1. Fe7Co (space group #71): MACE-MPA-0 (machine-learned potential) B0 217 GPa
2. LuYO3 (space group #156): MACE-MPA-0 (machine-learned potential) elastic modulus C44 83.48 GPa, polycrystalline Poisson's ratio ν (Hill average) 0.357, aggregate compressional wave velocity VP 5.315 km/s, polycrystalline transverse sound velocity 2.505 km/s, elastic Debye temperature θD 354.6 K
3. Cs2MgH2F2 (space group #139): HSE06@PBE calculated Eg 4.95 eV
4. alpha-cristobalite SiO2, +3% (110) biaxial strain: Tersoff (force field) total energy per atom referenced to zero strain 6.099 meV atom⁻¹, average in-plane normal stress (+ tensile, − compressive) 2.153 GPa
5. K2CaC2O6 (space group R-3m), +1.5% uniaxial strain along [1-100]: PBEsol orientationally averaged effective hole mass (harmonic average) 2.231 m₀, total energy per atom referenced to zero strain 0.812 meV atom⁻¹, longitudinal stress in uniaxial tension (+) or compression (−) 1.436 GPa
6. rock-salt PbTe (space group #225), under uniaxial strain of +1% in the [001] direction: revPBE average volume per atom 36.5 Å3/atom [experiment: unstrained PbTe (Fm-3m): volume = 33.73 Å³/atom (diffraction)]
7. SrGa2 (space group #191), under uniaxial strain of +0.8% in the [1-100] direction: r²SCAN (remark: without LO-TO splitting) highest Γ-point phonon frequency 220 cm^-1
8. AgPt2AsO4 (space group #71): MACE-MPA-0 (machine-learned potential) (remark: doubtful: it relaxed to a cell whose proportions differ from the given one's by over 8%) frequency of the lowest Γ-point optical mode (negative values denote imaginary frequencies) -220.1 cm^-1
9. NbW (space group Cmmm), +1.5% uniaxial strain along [010]: r²SCAN average volume per atom 16.8 Å3/atom
10. GeWO5 (space group #107), under an applied pressure of 1.5 GPa: PBE average volume per atom 16.2 Å3/atom
11. AgMnO2 (space group #63): PBEsol largest single-site spin moment (m_max) 3.586 μ_B
12. Cs2PtC2 (space group #164), -1.5% (10-10) biaxial strain: PBE average volume per atom 29.4 Å3/atom [experiment: unstrained Cs2PtC2 (P-3m1): volume = 28.71 Å³/atom (diffraction)]
13. CrBr2 (space group #12), under an applied pressure of 3 GPa: rVV10 (remark: not the ground state) GH 14.96 GPa, modulus of elasticity (Hill average) 39.89 GPa, largest single-site spin moment (m_max) 3.464 μ_B, polycrystalline Poisson's ratio ν (Hill average) 0.333
14. rutile GeO2, under uniaxial strain of -1% in the [100] direction: PBE calculated Eg 1.66 eV [experiment: unstrained GeO2 (rutile, P42/mnm): band gap = 4.68 eV (10 K, optical absorption)]
15. PbLa2ZrO6 (space group #121): PBE (remark: doubtful) orientationally averaged effective hole mass (harmonic average) 0.900 m₀
16. BaSrO2 (space group #166), -3.6% biaxial strain in (11-20), no Poisson relaxation: rigid-ion Morse (force field) total energy per atom referenced to zero strain 25.94 meV atom⁻¹, average in-plane normal stress (+ tensile, − compressive) -6.746 GPa